First-principles data

1. InAlP2 in P-4m2, +1.5% biaxial strain in the (110) plane, other dimensions held: HSE06 hybrid DFT calculated min. direct gap 2.323 eV [expt.: In0.5Al0.5P (zincblende random alloy, F-43m): smallest direct gap 2.6 eV (film, low-temperature optical absorption)]
2. SrGe2Cl6 in #12: DD-RSH-CAM calculated min. direct gap 4.997 eV
3. GaB2NP2 in #156: r2SCAN0 calculated min. direct gap 2.846 eV
4. SiO2 in P6322, +2.4% uniaxial strain along [0001], other dimensions held: HSE06 hybrid DFT calculated min. direct gap 7.265 eV, elastic strain energy 7.031 meV atom⁻¹, applied uniaxial stress (σ > 0 for tension) 5.888 GPa [expt.: unstrained SiO2 (P42/mnm): optical gap 8.75 eV (single crystal, 290 K, optical absorption threshold)]
5. Cd2Hg2Zn3Te7 in R3m: PBEsol0+SOC calculated min. direct gap 1.328 eV
6. Mg2SeTe in #166: HSE06 hybrid DFT calculated min. direct gap 2.089 eV, reciprocal of the direction-averaged inverse hole effective mass 0.321 m_e, Hill-averaged shear modulus G_H 38.09 GPa, isotropic Young's modulus in the Voigt–Reuss–Hill (VRH) scheme 93.73 GPa, C11 108.8 GPa, C12 32.88 GPa
7. Li2RbF3 in #71, with the lattice vectors of KLi2F3: DD-RSH-CAM calculated min. direct gap 13.90 eV
8. Ti2PbCaO6 in #25: HSE06 hybrid DFT calculated min. direct gap 4.329 eV